{"compound": "stishovite (SiO2)", "space_group": "P42/mnm", "method": "PBE0@PBE", "calculated bandgap energy [eV]": 8.44, "measured": "optical gap = 8.75 eV (single crystal, 290 K, optical absorption threshold)"}
{"compound": "CSi7(0 1 0) surface", "space_group": "Cm, No. 8", "system": "film 9.1 angstroms in thickness", "method": "PBEsol", "calculated bandgap energy [eV]": 0.00}
{"compound": "B1 magnesium sulfide(0 0 1) surface", "system": "film 7.8 angstroms in thickness", "method": "r2SCAN", "calculated bandgap energy [eV]": 3.42}
{"compound": "rutile titanium dioxide", "method": "LDA", "calculated bandgap energy [eV]": 1.77, "measured": "band gap = 3.0 eV (rutile, direct)"}